Simulation summary

Formula; Space group; Case; Functional; Remark; Result; experiment
Ru (elemental ruthenium); -; -; LDA; -; density of states within about 0.2 eV of the Fermi energy 0.809 states/eV per atom; -
LaPdCuLi; R3m; +3.6% shear strain between [11-20] and [1-100]; r2SCAN+SOC; -; "density of states within about 0.2 eV of the Fermi energy 0.452 states/eV per atom; ⟨v_F⟩ 4.635 10⁵ m/s"; -
orthorhombic Cr2Ir; #63; under biaxial strain of +3% in the (001) plane; SCAN; doubtful: the average over energy may be far from the value at the Fermi level itself, and can even change the other way; density of states within about 0.2 eV of the Fermi energy 1.046 states/eV per atom; -
cubic Mn3Ge; #221; uniaxially strained by -3% along [001]; PBEsol+SOC; -; "density of states within about 0.2 eV of the Fermi energy 1.091 states/eV per atom; largest on-site spin moment 1.683 μB; maximum magnitude of the site-projected orbital moment 0.024 μB"; Mn3Ge (P63/mmc): ordered moment 2.2 μB (for Mn, give or take 0.1, at 10 K, by polarised neutron diffraction, on a single crystal)
rhombohedral Mg4RhPd2Ag; #166; -; PBEsol; -; density of states within about 0.2 eV of the Fermi energy 0.436 states/eV per atom; -
hexagonal CeCu2Al3; #191; -; PBEsol; -; "density of states within about 0.2 eV of the Fermi energy 1.254 states/eV per atom; spin polarisation near the Fermi level 50.49 %; largest on-site spin moment 0.452 μB"; -
Rb2TaBr6; Fm-3m; -; SCAN; -; density of states within about 0.2 eV of the Fermi energy 1.035 states/eV per atom; -
tetragonal MgInSnPb; #99; -; TM; -; density of states within about 0.2 eV of the Fermi energy 0.419 states/eV per atom; -
Ti3Se4Te2; P-6m2; on the lattice of Mo3Se4Te2; r2SCAN+D3(BJ); -; density of states within about 0.2 eV of the Fermi energy 0.575 states/eV per atom; -
tetragonal Ti5Co3; #123; external pressure of 3 GPa; PBEsol; -; "density of states within about 0.2 eV of the Fermi energy 0.871 states/eV per atom; spin polarisation near the Fermi level 0.32 %; largest on-site spin moment 0.369 μB"; -
trigonal Zr2PdCu3Al2; #156; -; HSE06; -; density of states within about 0.2 eV of the Fermi energy 0.265 states/eV per atom; -
orthorhombic CTe2 (carbon ditelluride); #64; external pressure of 6 GPa; LDA (VWN); -; density of states within about 0.2 eV of the Fermi energy 0.219 states/eV per atom; -
Mg4AlSe5; I4/mmm; -; HSE06; -; density of states within about 0.2 eV of the Fermi energy 0.061 states/eV per atom; -
trigonal TaSn2Se4Te2; #156; -; r2SCAN+D3(BJ); -; density of states within about 0.2 eV of the Fermi energy 0.432 states/eV per atom; -
orthorhombic Nb2VNi; #40; -; r2SCAN+SOC; -; density of states within about 0.2 eV of the Fermi energy 1.283 states/eV per atom; -
orthorhombic Ru3Ir4Co; #38; uniaxially strained by +3% along [100]; r²SCAN; -; "density of states within about 0.2 eV of the Fermi energy 1.082 states/eV per atom; E(ε) − E(0) 15.61 meV per atom; σ_uniaxial (tensile > 0) 11.94 GPa"; -
orthorhombic CoNi; #62; -; PBEsol; -; "density of states within about 0.2 eV of the Fermi energy 1.026 states/eV per atom; spin polarisation near the Fermi level -70.68 %; largest on-site spin moment 1.728 μB"; CoNi (alloy, Fm-3m): ordered moment 1.8 μB (for Co, neutron diffuse scattering)
tetragonal Co3Pd5; #123; under biaxial strain of +1.5% in the (001) plane; PBEsol; -; "density of states within about 0.2 eV of the Fermi energy 1.115 states/eV per atom; spin polarisation near the Fermi level -73.49 %; largest on-site spin moment 1.986 μB; magnetocrystalline anisotropy energy (positive for an easy axis) -0.086 meV per atom; magnetocrystalline anisotropy energy density (positive for an easy axis) -1.040 MJ/m³; μ_orb of the most magnetic element 0.103 μB"; -
rhombohedral Zr5N4; #166; external pressure of 15 GPa; WC; -; density of states within about 0.2 eV of the Fermi energy 0.442 states/eV per atom; -
monoclinic Ca2CuGe2; #12; uniaxially strained by -0.5% along [100]; PBEsol; -; "density of states within about 0.2 eV of the Fermi energy 0.319 states/eV per atom; E(ε) − E(0) 0.215 meV per atom; σ_uniaxial (tensile > 0) -0.498 GPa"; -
2H-NbS2; P63/mmc; +1.5% uniaxial strain along [1-100], other dimensions held; LDA; -; "density of states within about 0.2 eV of the Fermi energy 0.883 states/eV per atom; E(ε) − E(0) 2.748 meV per atom; σ_uniaxial (tensile > 0) 2.940 GPa"; -
orthorhombic BaFe2Ga5; #71; -; HSE06; -; "density of states within about 0.2 eV of the Fermi energy 0.324 states/eV per atom; spin polarisation near the Fermi level -12.90 %; largest on-site spin moment 2.914 μB"; -
monoclinic NiPtBi3; #11; uniaxially strained by +1.5% along [001]; LDA; -; density of states within about 0.2 eV of the Fermi energy 0.491 states/eV per atom; -
monoclinic AgCu4NiSn2; #6; under biaxial strain of +2% in the (010) plane; r²SCAN; -; "density of states within about 0.2 eV of the Fermi energy 0.379 states/eV per atom; E(ε) − E(0) 5.083 meV per atom; mean in-plane stress σ_∥ (positive = tensile) 2.724 GPa"; -